Computed values

trigonal ScIn2Al3N6 (#157) by HSE06 -> theoretical smallest direct gap 3.485 eV
rhombohedral ordered Ge0.25Si0.75 (#160) by HSE06@PBE -> theoretical band gap 1.07 eV
orthorhombic Pt3Pd (#65) by EAM (force field) -> volume 14.9 Å³ per atom
tetragonal SiZrO4 (#115) by r2SCAN (remark: doubtful: it includes the strain energy of another functional's geometry) -> energy of formation -2.82 eV per atom [experiment: SiZrO4 (phase not stated): formation enthalpy -3.5125 eV/atom (298 K)]
trigonal La3YO6 (#156) by MACE-MPA-0 (machine-learned potential) -> energy of formation -3.59 eV per atom
trigonal ordered AlSe0.75S0.25 (#156) by PBEsol+D3 (remark: without LO-TO splitting) -> top optical phonon 483 cm⁻¹
Ruddlesden-Popper strontium orthotitanate, +2% equibiaxial strain in (110) by rigid-ion Morse (force field) -> energy relative to the unstrained cell 8.507 meV/atom, mean in-plane stress, positive in tension 4.730 GPa
ZrSnGeSi3N8 (R3m), +1.2% uniaxial strain along [0001] by r2SCAN -> mean electron mass 0.20 electron masses
Hf2ZrNb2N5 (R-3m), -2% biaxial strain in the (0001) plane by PBE -> volume 11.1 Å³ per atom
tetragonal CoNi2Al6 (#139) by SevenNet-0 (machine-learned potential) -> elastic constant C44 38.48 GPa
BeY2As2Te (P-6m2), on the lattice of BeLa2As2Te by HSE06 -> theoretical band gap 1.82 eV
hexagonal WSSe (#187) by optB86b-vdW -> theoretical band gap 0.76 eV [experiment: WSSe (P3m1): optical gap 1.9 eV (film, 1 layer, 0 K, photoluminescence)]
tetragonal CdSn4S2Te3 (#107), under 1 GPa by PET-OMAD-S (machine-learned potential) -> volume 26.8 Å³ per atom
AlB3N3P (Imm2), at 4.5 GPa by rev-vdW-DF2 -> volume 10.5 Å³ per atom
tetragonal PTO, under 4 GPa by PBE (remark: without LO-TO splitting) -> top optical phonon 645 cm⁻¹ [experiment: PbTiO3 (tetragonal perovskite, P4mm) at ambient pressure: highest zone-centre phonon 626.8 cm⁻¹ (ceramic, 300 K, unpolarised Raman)]
trigonal Mo4SSeTe6 (#156) by HSE06 -> theoretical smallest direct gap 0.615 eV